Simulation summary

According to Vashishta (force field), O2 Si1 (I4/mmm) has a V/N of 17.4 Å^3/atom. In experiments on O2 Si1 (P3121), the volume is 12.58 Å³/atom (diffraction).

At the DFT (PBE) level, Fe1 O3 S1 Sc2 (P6̄m2) (no spin) shows a DOS within ~0.4 eV of EF of 0.765 states/eV per atom.

At the DFT (PBEsol) level, ordered Al₀.₇₅In₀.₂₅N (P6₃mc) (+1% biaxial strain in the (0001) plane) shows an E_strain of 2.610 meV/atom and a mean in-plane stress σ∥ (positive = tensile) of 3.694 GPa.

According to BLYP, Al6 In1 N7 (R3̄m) (at 6 GPa) has a harmonic mean of the directional hole effective masses of 0.823 m0.

According to DFT (PBE), Bi2 Mn1 Y1 (I4/mmm) (+3% biaxial strain in the (100) plane) has a DOS within ~0.2 eV of EF of 0.523 states/eV per atom, a spin polarisation in the vicinity of the Fermi level of -49.37 %, a maximum atom-resolved spin moment of 3.890 μB, an E_strain of 11.34 meV/atom and a mean in-plane stress σ∥ (positive = tensile) of 2.365 GPa.

At the HSEsol level, a 2D sheet of Hf1 Se2 shows a calculated minimum direct energy gap of 2.236 eV.

At the revPBE level, ordered Cs₀.₅Rb₀.₅Ga₃ (Cm) shows a calculated minimum direct energy gap of 0.584 eV.

At the DFT (LDA) level, C2 Si1 Ti1 (P3m1) (-0.8% biaxial strain in the (11-20) plane) (remark: doubtful: the k-points may have missed a band edge, or a crossing of bands) shows a calculated minimum direct energy gap of 1.004 eV.

According to DFT (PBEsol), Ti2Nb (P-3m1) has a DOS within ~0.2 eV of EF of 1.366 states/eV per atom.

At the GLLB-SC level, Bi3 Ge1 Sb1 Te7 (P3m1) (at 4 GPa) shows a calculated bandgap of 0.40 eV.

According to vdW-DF2, Mo1 O2 S2 W1 (P6̄m2) has an enthalpy of formation of -1.45 eV/atom.

According to DFT (PBEsol), zinc-blende CdS (F-43m) (at 4 GPa) has a CBM effective mass of 0.12 m0. As measured, CdS (phase not stated) at ambient pressure has an electron mass of 0.21 m_e (weighted average over directions).